DFT results

DFT (PBEsol) run on Pd₅InSb (P4/mmm) (remark: without LO-TO splitting) finished: top optical phonon = 220 cm-1
hybrid DFT (HSE06) run on Na₂Li₂BaP₂ (R-3m) (remark: without LO-TO splitting) finished: top optical phonon = 355 cm-1
rigid-ion Morse (force field) run on spinel Ni₂GeO₄ (remark: without LO-TO splitting) finished: top optical phonon = 890 cm-1
DFT (PBEsol) run on Ru2RhAl3 (Cmmm), on the lattice of Ru2NiAl3 (remark: without LO-TO splitting) finished: top optical phonon = 376 cm-1
hybrid DFT (HSE06) run on B2 CoAl (Pm-3m), +4.5% shear strain between [001] and [110] (remark: without LO-TO splitting) finished: top optical phonon = 376 cm-1
DFT (PBEsol) run on Sc₂In₂S (R-3m) (remark: without LO-TO splitting) finished: top optical phonon = 373 cm-1
PET-OMat-S (machine-learned potential) run on KMnSe2 (I-4m2) (remark: without LO-TO splitting) finished: top optical phonon = 245 cm-1
PET-MAD-S 1.6 (machine-learned potential) run on Cu₂SnTe₃ (Imm2), -0.8% biaxial strain in the (001) plane (remark: without LO-TO splitting) finished: top optical phonon = 187 cm-1
BEEF-vdW run on cooperite (PtS), -1% uniaxial strain along [100] (remark: without LO-TO splitting) finished: top optical phonon = 440 cm-1
DFT (PBEsol) run on ScSn₂ (Cmcm) (remark: without LO-TO splitting) finished: top optical phonon = 221 cm-1
PET-OMAD-S (machine-learned potential) run on Al₆PAs₄Sb (P3m1) (remark: without LO-TO splitting) finished: top optical phonon = 412 cm-1
DFT (PBEsol) run on MgCu₂GeSe₄ (I-42m), +1.5% uniaxial strain along [001] (remark: without LO-TO splitting) finished: top optical phonon = 288 cm-1
DFT (r2SCAN) run on La₄Pd₂Zn₂BC (I4/mmm), -1.2% uniaxial strain along [100] (remark: without LO-TO splitting) finished: top optical phonon = 797 cm-1
DFT (PBEsol) run on GaAlB₂Sb₄ (Pmm2), +1% biaxial strain in the (001) plane (remark: without LO-TO splitting) finished: top optical phonon = 504 cm-1
hybrid DFT (HSE06) run on VCo₃Ga₄ (P4/mmm) (remark: without LO-TO splitting) finished: top optical phonon = 286 cm-1
PET-OMat-S (machine-learned potential) run on Y2CoRu3P4 (C222), +2% biaxial strain in the (001) plane (remark: without LO-TO splitting) finished: top optical phonon = 382 cm-1
DFT (r2SCAN) run on CaCuF₆ (R-3), -0.8% biaxial strain in the (0001) plane (remark: without LO-TO splitting) finished: top optical phonon = 573 cm-1
PBEsol+D3(BJ) run on rock-salt CdS (Fm-3m), +3% uniaxial strain along [001] (remark: without LO-TO splitting) finished: top optical phonon = 182 cm-1; vs experiment: CdS (F-43m): highest zone-centre phonon = 246 cm⁻¹ (film, 4.1 nm, 100 K, in situ resonant Raman)
GFN1-xTB (tight binding) run on SnSi₉ (I-4) (remark: without LO-TO splitting) finished: top optical phonon = 459 cm-1
DFT-LDA run on SiSn (Cm), at 6 GPa (remark: without LO-TO splitting) finished: top optical phonon = 506 cm-1
MACE-MPA-0 (machine-learned potential) run on InGa₅As₆ (P31m) (remark: without LO-TO splitting) finished: top optical phonon = 247 cm-1
PET-MAD-S 1.6 (machine-learned potential) run on Ca₆Se₃O₂ (C2/m) (remark: without LO-TO splitting) finished: top optical phonon = 307 cm-1
DFT (r2SCAN) run on NaScH₄ (Cmcm) (remark: without LO-TO splitting) finished: top optical phonon = 1480 cm-1
DFT (PBEsol) run on TaGe (I4₁md) (remark: without LO-TO splitting) finished: top optical phonon = 262 cm-1